First-principles data

Within AM05, delta-WN (P-6m2) (+3.6% uniaxial strain along [1-100], other dimensions held) is found to have a calculated band gap of 0.0 eV.
Within DFT (PBE), Zr4Al2CN (P312) (remark: doubtful: it includes the strain energy of another functional's geometry) is found to have an enthalpy of formation of -1.0 eV atom⁻¹.
Within DFT (PBEsol), Ni4Si3Ge (Pm) (+3% uniaxial strain along [100]) is found to have a V/N of 12 A^3/atom.
Cu3AsSe4 (I-42m) was studied in vdW-DF-C09, where its V/N equals 22 A^3/atom.
Within vdW-DF-cx, Fe6PtPd (P4/mmm) is found to have a calculated band gap of 0.0 eV.
Within DFT (PBE), L12 NbRh3 is found to have a volumetric mass density of 11.33 g/cm³, an average nearest-neighbor distance ⟨dNN⟩ of 2.751 Å, a lattice parameter a of 3.890 Å and a mean bond length between the Rh site and its 12 nearest neighbours of 2.751 Å. Measurements on NbRh3 (Pm-3m) find a = 3.857 Å (diffraction).
Within MACE-MPA-0 (machine-learned potential), tetragonal Sr3NbTi2O9 (P4/mmm, #123) is found to have a V/N of 13 A^3/atom.
Within HSE06@PBE, demicheleite-(Br) (bismuth sulfide bromide) is found to have a calculated band gap of 2.6 eV. When it is measured, the band gap is 1.95 eV (experimental value quoted from Springer Materials).
SrSc2B2O7 (R32) was studied in r2SCAN meta-GGA (remark: doubtful), where its directionally averaged hole effective mass (harmonic mean) equals 4.928 m₀.
8H-SiC (P63mc) (-0.75% biaxial strain in the (0001) plane) was studied in DFT (PBE), where its V/N equals 10 A^3/atom. In experiments on unstrained SiC (8-layer polytype, P63mc), the volume is 10.34 Å³/atom (diffraction).
orthorhombic TiAl2 (Cmmm, #65) (under biaxial strain of -3.6% in the (001) plane) was studied in EAM (force field) (remark: without LO-TO splitting), where its highest phonon wavenumber at q = 0 (without LO–TO splitting) equals 407 cm-1.
orthorhombic Ta3VSe10 (Amm2, #38) (external pressure of 0.5 GPa) was studied in r2SCAN meta-GGA, where its V/N equals 32 A^3/atom.
trigonal HfSSe (P3m1, #156) was studied in PBE+D3(BJ) (remark: doubtful), where its V/N equals 23 A^3/atom.
Within PET-OMat-S+D3(BJ) (machine-learned potential), wurtzite indium(III) nitride is found to have a V/N of 16 A^3/atom. Measurements on it find a volume of 15.39 Å³/atom (diffraction).
Within PBE+D3, a nanosheet of CuSnO2 is found to have a WF of 5.0 eV.
Within DFT (PBE), tetragonal Tc2Al (I4/mmm, #139) (ε = -2.25% along [001], all other strain components zero) is found to have a calculated band gap of 0.0 eV.
Within AM05, tetragonal Fe12Pt3Pd (I4/mmm, #139) is found to have a magnetic moment of 2.0 μB/atom.
Within PET-OMat-S+D3(BJ) (machine-learned potential), monoclinic Ga2AlBP4 (Pm, #6) is found to have an enthalpy of formation of -0.3 eV atom⁻¹.
Within r2SCAN meta-GGA, RuFe2Pt (P4/mmm) (remark: doubtful: it includes the strain energy of another functional's geometry) is found to have an enthalpy of formation of -0.1 eV atom⁻¹.
Within DFT (PBEsol), Ti2AlC MAX phase (P63/mmc) (at 12 GPa) is found to have an electronic density of states near the Fermi level (within about 0.2 eV) of 0.344 states/eV per atom.
Within DFT (PBE), orthorhombic TiCoPtCu (Pmmm, #47) is found to have a V/N of 13 A^3/atom.
Within DFT (PBE), LaZn2B (P6222) is found to have an electronic density of states near the Fermi level (within about 0.4 eV) of 0.552 states/eV per atom.
LiAuO (Fddd) was studied in r2SCAN meta-GGA, where its enthalpy of formation equals -1.0 eV atom⁻¹.
Within DFT (PBEsol), SrH2 (Pnma) (on the lattice of BaH2) is found to have a Debye temperature ΘD from the average sound velocity of 286.1 K.